orthorhombic ordered Zr0.25Hf0.75Si [Pmm2] by LDA => near-Fermi-level density of states (DOS, window half-width ≈ 0.2 eV) 0.422 states/eV per atom
LaYPt4Si4 [Cmmm], -0.5% uniaxial strain along [100] by r2SCAN => near-Fermi-level density of states (DOS, window half-width ≈ 0.2 eV) 0.343 states/eV per atom, strain energy 0.134 meV per atom, uniaxial stress (tension positive) -0.282 GPa
tetragonal AuCs2PBr6 [P4/mmm] by MS2 => near-Fermi-level density of states (DOS, window half-width ≈ 0.2 eV) 0.130 states/eV per atom
W2C [P-31m] by PBE => near-Fermi-level density of states (DOS, window half-width ≈ 0.2 eV) 0.553 states/eV per atom
CoPd [P3m1], spins ferromagnetic by WC => near-Fermi-level density of states (DOS, window half-width ≈ 0.2 eV) 1.211 states/eV per atom, spin polarisation near the Fermi level -63.16 %, largest on-site spin moment 2.022 μ_B; vs measured: CoPd (alloy, Fm-3m): ordered moment 2 μB (for Co, neutron diffuse scattering)
B2 ZrRh, fixed CuZr cell by revPBE => near-Fermi-level density of states (DOS, window half-width ≈ 0.2 eV) 0.949 states/eV per atom, avg. Fermi velocity v_F 5.485 10⁵ m/s
cubic Al2CuLi [Fm-3m], fixed LiPdAl2 cell by WC => near-Fermi-level density of states (DOS, window half-width ≈ 0.2 eV) 0.234 states/eV per atom, avg. Fermi velocity v_F 8.986 10⁵ m/s
cubic Ni2MnSi [Fm-3m] by LDA => near-Fermi-level density of states (DOS, window half-width ≈ 0.2 eV) 0.701 states/eV per atom, avg. Fermi velocity v_F 3.722 10⁵ m/s, spin polarisation near the Fermi level -30.44 %, largest on-site spin moment 2.914 μ_B